DFT results

Sr2BO3Br in P321 by DD-r2SCANH → calculated lowest direct bandgap 5.795 eV
LiO2I in Cmcm by HSE06+D3(BJ) → calculated lowest direct bandgap 3.198 eV
butter of arsenic in R-3, at a pressure of 3 GPa by B1WC → calculated lowest direct bandgap 4.646 eV
ZnSiS in P3m1, constrained to the HgSiS lattice by LDA → calculated lowest direct bandgap 0.895 eV
TlAlPo2 in I4/mcm by r²SCAN → calculated lowest direct bandgap 0.628 eV
ordered AgCl0.5I0.5 in P3m1 by HSE → calculated lowest direct bandgap 1.658 eV
C20H8Br2Mn2O8S2 in P-1 by HSE → calculated lowest direct bandgap 3.166 eV
NaBaHgSb in F-43m by GGA-PBEsol → calculated lowest direct bandgap 0.967 eV
C6H15N3O7 in P21, at a pressure of 0.5 GPa by BEEF-vdW → calculated lowest direct bandgap 3.643 eV
SrCu2O2 in I41/amd by PBEsol+D3(BJ) → calculated lowest direct bandgap 1.792 eV [measured: band gap = 3.3 eV (298 K)]
Cd4HgTe2Se3 in Cm by mBEEF → calculated lowest direct bandgap 0.205 eV
ScInSe3 in P21/m by HSE → calculated lowest direct bandgap 1.864 eV
Cs2KSnOF5 in I4mm, uniaxial [110] strain of -2.4%, laterally clamped by HSE → calculated lowest direct bandgap 4.775 eV, elastic strain energy 3.023 meV per atom, σ (uniaxial, tension positive) -1.802 GPa
CsMg3ZnBiAs2 in Pmm2 by HSE → calculated lowest direct bandgap 1.081 eV, hole eff. mass (directional harmonic avg.) 0.308 mₑ
C7H5BrO2 in P21 by r2SCAN+D3(BJ) → calculated lowest direct bandgap 2.473 eV
SiC in P3m1, +1.5% shear strain between [11-20] and [0001] by HSE → calculated lowest direct bandgap 3.853 eV, median optical transition energy E_med 8.884 eV, elastic strain energy 1.251 meV per atom, shear stress σs 2.603 GPa [measured: unstrained SiC (3C, F-43m): smallest direct gap = 6.0 eV (298 K)]
Cu2HgGeS2Te2 in C2 by HSE12 → calculated lowest direct bandgap 0.946 eV
MoSe2 in P-6m2, at 4 GPa by HSE06+D3 → calculated lowest direct bandgap 2.083 eV, hole eff. mass (directional harmonic avg.) 0.854 mₑ [measured: MoSe2 (P63/mmc) at ambient pressure: smallest direct gap = 1.47 eV (single crystal, optical absorption); MoSe2 (phase not stated): hole mass = 0.75 m_e (monolayer, spin-resolved, heavier of two spin-split valence bands)]
K2HgSiTe4 in I-42m, +1.5% uniaxial strain along [001] by GGA-PBEsol → calculated lowest direct bandgap 0.762 eV
C12H14Cl4N4O2Pt in P-1, at 3 GPa by r2SCAN+D3(BJ) → calculated lowest direct bandgap 1.907 eV
Ca2Ga2O5 in Ima2 by HSE → calculated lowest direct bandgap 3.969 eV, median optical transition energy E_med 10.91 eV
BaMg2Hg3O6 in C2/m by HSE → calculated lowest direct bandgap 3.356 eV
BiNS2Cl6 in Immm by evGW0@r2SCAN → calculated lowest direct bandgap 2.903 eV
C9Fe3O9Te2 in P-1, at a pressure of 1 GPa by B1WC → calculated lowest direct bandgap 2.837 eV